First-principles data

InCo3BiS2 (R-3m), -3% biaxial strain in the (0001) plane
functional: MACE-MPA-0 (machine-learned potential)
average volume per atom: 15.9 A^3/atom

tetragonal lanthanum manganese silicide (LaMn$_{2}$Si$_{2}$) (I4/mmm)
functional: GGA-PBE
average volume per atom: 17.1 A^3/atom
experiment: volume 17.96 Å³/atom (diffraction)

Ti2NO (R-3m)
functional: GGA-PBEsol
average volume per atom: 9.5 A^3/atom

orthorhombic GeO$_{8}$SiSn$_{2}$ (Imm2)
functional: revTPSS
average volume per atom: 10.6 A^3/atom

orthorhombic hafnium titanium niobium silicide (HfTi$_{2}$NbSi$_{8}$) (Amm2), ε$_{biax}$ = +1.5% in the (001) plane
functional: GGA-PBEsol
average volume per atom: 14.8 A^3/atom

orthorhombic tantalum niobium phosphide (TaNbP$_{2}$) (Imm2), ε$_{biax}$ = +0.8% in the (001) plane
functional: GGA-PBEsol
average volume per atom: 15.6 A^3/atom

orthorhombic O$_{16}$Si$_{3}$Sn$_{9}$ (C222), ε$_{biax}$ = +1.5% in the (001) plane
functional: PET-MAD-S 1.6 (machine-learned potential)
average volume per atom: 14.7 A^3/atom

cubic MgO$_{4}$Ti$_{2}$, ε$_{biax}$ = +1% in the (001) plane
functional: GGA-PBEsol
remark: doubtful
average volume per atom: 10.8 A^3/atom

monoclinic indium gallium aluminum phosphide (In$_{2}$GaAl$_{3}$P$_{6}$) (Cm), uniaxial strain ∥ [010]: +2%
functional: GFN1-xTB (tight binding)
average volume per atom: 23.3 A^3/atom

HfWC2 (R-3m), +2.4% biaxial strain in the (11-20) plane
functional: PET-MAD-S 1.6 (machine-learned potential)
average volume per atom: 11.6 A^3/atom

AlN (aluminum nitride), ε$_{biax}$ = +0.5% in the (10-10) plane
functional: MACE-MPA-0 (machine-learned potential)
average volume per atom: 10.8 A^3/atom
experiment: unstrained AlN (P63mc): volume 10.43 Å³/atom (diffraction)

Ni2Ge3 (P-3m1)
functional: GGA-PBEsol
average volume per atom: 14.3 A^3/atom

trigonal tantalum tungsten molybdenum sulfide (TaW$_{2}$MoS$_{8}$) (P3m1)
functional: GFN1-xTB (tight binding)
average volume per atom: 17.1 A^3/atom

Mg6SSe5 (Cm)
functional: GGA-PBE
average volume per atom: 26.2 A^3/atom

trigonal magnesium zinc oxide (MgZnO$_{2}$) (P3m1)
functional: GGA-PBE
average volume per atom: 12.3 A^3/atom

trigonal C$_{7}$GeSi$_{7}$Sn (P3m1), uniaxial strain ∥ [0001]: -1%
functional: MACE-MPA-0 (machine-learned potential)
average volume per atom: 12.1 A^3/atom